First-principles data

DFT-r2SCAN run on Mn3NTe (Pm-3m) finished: formation energy = -0.32 eV/atom
DFT-r2SCAN run on hexagonal scandium platinum carbide Sc₂PtC (P6₃/mmc, hexagonal) finished: formation energy = -0.82 eV/atom
DFT-r2SCAN run on tetragonal Ti₄CN₃ (I4/mmm, tetragonal) finished: formation energy = -1.73 eV/atom
r2SCAN+U run on LaCrO3 (Pnma) finished: formation energy = -3.20 eV/atom; vs experimental value: formation enthalpy = -1536 kJ/mol (298.15 K, from solid-state cell emf measured at 875-1175 K)
DFT-r2SCAN run on cubic Gd₃BSb (Pm3̄m, cubic) finished: formation energy = -0.58 eV/atom
DFT-r2SCAN run on tetragonal NaSiBO₄ (I4̄, tetragonal) finished: formation energy = -2.72 eV/atom
DFT-r2SCAN run on CsMnTcF6 (Imma) finished: formation energy = -2.66 eV/atom
DFT-r2SCAN run on rhombohedral indium niobium oxide InNbO₃ (R3, rhombohedral) finished: formation energy = -2.30 eV/atom
DFT-r2SCAN run on tetragonal HfPt₅Zn₂ intermetallic (I4/mmm, tetragonal) finished: formation energy = -0.86 eV/atom
DFT-r2SCAN run on orthorhombic LaMnO₆H₂ (F222, orthorhombic) finished: formation energy = -1.76 eV/atom
DFT-PBE run on cubic Ni₂ZnAl intermetallic (Fm3̄m, cubic) finished: formation energy = -0.45 eV/atom
DFT-r2SCAN run on orthorhombic cesium strontium fluoride Cs₂SrF₄ (Pbam, orthorhombic) finished: formation energy = -3.41 eV/atom
r2SCAN+rVV10 run on triclinic lead bismuth oxide Pb₅Bi₂O₈ (P1, triclinic) finished: formation energy = -1.24 eV/atom
r2SCAN+rVV10 run on orthorhombic calcium silver antimonide CaAgSb (Pnma, orthorhombic) finished: formation energy = -0.80 eV/atom
DFT-r2SCAN run on monoclinic sodium palladium oxide NaPdO₂ (C2/m, monoclinic) finished: formation energy = -1.00 eV/atom
optB86b-vdW run on monoclinic TeBr (C2/m, monoclinic) finished: formation energy = -0.22 eV/atom
DFT-r2SCAN run on orthorhombic Pd₂Cu intermetallic (Immm, orthorhombic) finished: formation energy = -0.06 eV/atom
r2SCAN+rVV10 run on tetragonal ordered Na₀.₅Li₀.₅TlSe₂ (I4̄, tetragonal) finished: formation energy = -0.67 eV/atom
r2SCAN+U run on triclinic copper manganese fluoride CuMn₂F₆ (P1̄, triclinic) finished: formation energy = -2.59 eV/atom
DFT-HSE06 run on trigonal potassium aluminium sulfate (KAl(SO₄)₂) (P3̄m1, trigonal) finished: formation energy = -1.95 eV/atom
DFT-r2SCAN run on rhombohedral uranium boride UB (R3̄m, rhombohedral) finished: formation energy = -0.33 eV/atom
DFT-r2SCAN run on LiTaFe2H6 (Fm-3m), no spin finished: formation energy = 0.07 eV/atom
DFT-r2SCAN run on monoclinic sodium iron oxide Na₂Fe₅O₈ (P2/m, monoclinic) finished: formation energy = -1.62 eV/atom
DFT-r2SCAN run on orthorhombic MgH₅B (P2₁2₁2₁, orthorhombic) finished: formation energy = -0.23 eV/atom
DFT-PBE run on Dy3Pd2Si3 (Cmcm) finished: formation energy = -0.95 eV/atom
DFT-r2SCAN run on monoclinic sodium copper manganese selenide NaCuMnSe₂ (P2₁/m, monoclinic) finished: formation energy = -0.85 eV/atom
DFT-r2SCAN run on tetragonal RaBa₂O₆ (I4/mmm, tetragonal) finished: formation energy = -2.04 eV/atom
r2SCAN+rVV10 run on tetragonal potassium tin triiodide (KSnI₃) (P4/mbm, tetragonal) finished: formation energy = -0.95 eV/atom
DFT-PBE run on hexagonal titanium dicarbide (TiC₂) (P6/mmm, hexagonal) finished: formation energy = 0.56 eV/atom
DFT-HSE06 run on monoclinic lithium aluminum selenide Li₃AlSe₃ (Cm, monoclinic) finished: formation energy = -1.27 eV/atom
DFT-r2SCAN run on TiCu2H (P4/nmm) finished: formation energy = -0.20 eV/atom
r2SCAN+rVV10 run on PtIF (Pc) finished: formation energy = -0.61 eV/atom